DFT results

Formula	Symmetry	System	Theory	Remark	Result	observed
PbTaNbV2O11	#160	+1% biaxial strain in the (0001) plane	r²SCAN	-	electron effective mass 0.96 m_e	-
Cu3FeS4	I-42m	-	GGA-PBEsol	-	bulk modulus 89 GPa	-
A-site-ordered perovskite YV4Cu3O12	-	-	r²SCAN	-	volume 9.7 Å³/atom	-
BaAs3	#12	+2% uniaxial strain along [001]	GGA-PBEsol	-	volume 26.9 Å³/atom	-
ZrPt2Se6	#12	+2.4% biaxial strain in the (001) plane, other dimensions held	rev-vdW-DF2	doubtful: the gap is so narrow that the bands may be inverted	electron effective mass 0.54 m_e	-
Rb2ZnSnTe4	#121	on the lattice of Rb2CdSnTe4	PET-OMAD-S+D3(BJ) (machine-learned potential)	-	elastic constant C44 12.60 GPa; Poisson's ratio (Hill average) 0.232; longitudinal speed of sound in a polycrystal 2.665 km/s; transverse speed of sound in a polycrystal 1.574 km/s; elastic Debye temperature 163.3 K	-
Cs2Rb2TeSe	#15	Imma order	MACE-MPA-0+D3(BJ) (machine-learned potential)	-	volume 49.1 Å³/atom	-
LaFeGa3	I4mm	-	MS-B86bl	-	density of states within about 0.2 eV of the Fermi level 0.474 states/eV per atom; spin polarisation near the Fermi level -26.37 %; largest spin moment on one atom 2.489 μB	-
Ti2Pt3S3Se7	#156	at 1 GPa	r2SCAN+D3(BJ)	-	change in volume -2.928 %	-
RuCo4Al5	#65	-	GGA-PBEsol	-	formation energy -0.63 eV/atom	-
NiPt3Si8	#221	+1.2% biaxial strain in the (110) plane	GGA-PBEsol	doubtful	energy relative to the unstrained cell 0.642 meV/atom	-
BaRa2Ga3Si3H3	R3	-	PET-MAD-S 1.6 (machine-learned potential)	-	formation energy -0.41 eV/atom	-
InBi	#129	-3.6% biaxial strain in the (100) plane, other dimensions held	r²SCAN	-	mean distance to the nearest neighbour 3.049 Å; shortest distance from Bi to its first shell of neighbours 3.049 Å; longest distance from Bi to its first shell of neighbours 3.068 Å	-
Au3AsSe4	#215	-	GGA-PBEsol	-	volume 25.4 Å³/atom	-
HgZnSSe	#160	-	PET-MAD-S 1.6 (machine-learned potential)	-	elastic constant C44 19.03 GPa; Poisson's ratio (Hill average) 0.341; longitudinal speed of sound in a polycrystal 3.629 km/s; transverse speed of sound in a polycrystal 1.784 km/s; elastic Debye temperature 205.8 K	-
C12H4Br4O2	#14	at 6 GPa	rVV10	without LO-TO splitting	highest zone-center phonon 3155 cm-1	-
Ba3NbFe2S9	#164	at 0.5 GPa	GGA-PBEsol	-	theoretical band gap 0.00 eV	-
CrPt4CoP	#123	on the lattice of CrPt4PdP	PBEsol+DMFT	-	largest lasting moment of a d shell in the paramagnet 3.919 μB; largest instantaneous moment of a d shell 4.078 μB	-
Hf2FeAl	#123	spins parallel	PBEsol+SOC	-	theoretical band gap 0.00 eV	-
RuRhCo2Al4	I4/mmm	+0.75% biaxial strain in the (001) plane	HSE06	-	density of states within about 0.2 eV of the Fermi level 0.160 states/eV per atom; energy relative to the unstrained cell 1.937 meV/atom; mean in-plane stress, positive in tension 3.221 GPa	-
SrIrPb	#129	at 4 GPa	BLYP	-	density of states within about 0.2 eV of the Fermi level 0.544 states/eV per atom	-
TaAlRu	#51	-	HSE06	without LO-TO splitting	highest zone-center phonon 350 cm-1	-
Cs2RbAsF6	Fm-3m	-	GGA-PBEsol	-	median energy of the optical transitions 11.05 eV	-
Pb2CdSnS4	#160	-	PET-MAD-S 1.6 (machine-learned potential)	-	shear modulus (Hill average) 21.41 GPa; Young's modulus (Hill average) 57.40 GPa; elastic constant C11 82.24 GPa; elastic constant C12 49.88 GPa; elastic constant C13 46.83 GPa; elastic constant C33 88.05 GPa	-
Hf4C3	R-3m	-	r2SCAN+rVV10	-	density of states within about 0.2 eV of the Fermi level 0.370 states/eV per atom	-
VTiNbS6	#146	on the lattice of VHfNbS6	rev-vdW-DF2	-	density of states within about 0.2 eV of the Fermi level 0.562 states/eV per atom; spin polarisation near the Fermi level 48.52 %; largest spin moment on one atom 1.198 μB	-
NpSn3	#221	+4.5% biaxial strain in the (001) plane	LDA	-	volume 24.2 Å³/atom	unstrained NpSn3 (Pm-3m): volume = 24.77 Å³/atom (diffraction)
Mn5B2	C2/c	+3% uniaxial strain along [010]	CHGNet 0.3.0 (machine-learned potential)	-	energy relative to the unstrained cell 3.417 meV/atom; uniaxial stress, positive in tension 3.760 GPa	-
InTlBr6	#148	-	LDA	-	bulk modulus 39 GPa	-
Ni7Si	#187	-	LDA	-	orbital moment of the most magnetic element 0.019 μB; Poisson's ratio (Hill average) 0.345; longitudinal speed of sound in a polycrystal 6.440 km/s; transverse speed of sound in a polycrystal 3.136 km/s; elastic Debye temperature 486.0 K	-
MgPd2Ag	#123	-	HSE06	-	lowest optical phonon at the zone centre (negative if imaginary) 92.56 cm⁻¹	-
NiPtAg4Cu10	#6	+3% uniaxial strain along [001]	r²SCAN	-	volume 13.4 Å³/atom	-